Computed values

Q: What does LAK give for ordered KCl0.75Br0.25 (#47) (-2.4% biaxial strain in the (010) plane)?
A: The electron band mass is 0.39 m₀.

Q: What does PBEsol give for InGaPAs (R3m) (+0.75% uniaxial strain along [0001]) (remark: without LO-TO splitting)?
A: The maximum zone-center phonon frequency (no LO-TO splitting) is 312 cm-1.

Task: estimate the PBE+D3 result for ordered Al0.5Ga0.5Sb (#123).
Answer: formation energy 0.03 eV atom⁻¹

Task: estimate the r2SCAN result for GaIn2As3 (#44) (+6.75% shear strain between [001] and [100]) (remark: without LO-TO splitting).
Answer: maximum zone-center phonon frequency (no LO-TO splitting) 250 cm-1

Task: estimate the PBEsol result for Ruddlesden–Popper NiK2F4.
Answer: volume per atom 14.8 A^3/atom
In experiments on it, the volume is 14.99 Å³/atom (diffraction).

Task: estimate the PBEsol result for L12-ordered Fe3Pt.
Answer: near-Fermi-level density of states (DOS, window half-width ≈ 0.2 eV) 1.082 states/eV per atom, spin polarization near the Fermi level -49.59 % and largest atomic spin magnetic moment 2.684 μB
As measured, Fe3Pt (Pm-3m) has an ordered moment of 2.7 μB (ordered fcc, for Fe).

Q: What does PBEsol give for FeCu6GeS8 (#216) (at 5 GPa)?
A: The net magnetization is 0.15 μB/atom.

Q: What does r2SCAN+D3(BJ)-ATM give for SnCu3CdSiO8 (#160)?
A: The formation energy is -1.40 eV atom⁻¹.

Task: estimate the PBE result for NbTaCN (#160).
Answer: volume per atom 11.1 A^3/atom

Q: What does LDA give for rock-salt TaC (#225)?
A: The near-Fermi-level density of states (DOS, window half-width ≈ 0.2 eV) is 0.317 states/eV per atom and the mean Fermi velocity ⟨v_F⟩ is 9.490 10⁵ m/s.

Q: What does rev-vdW-DF2 give for FeMnP2S6 (#5) (+0.75% uniaxial strain along [010])?
A: The distance from S to its farthest first-shell neighbor is 2.054 Å and the mean transverse strain ε_trans is -0.158 %.

Task: estimate the mBJ result for ordered Sc0.5In0.25Al0.25N (#119).
Answer: electron band mass 0.57 m₀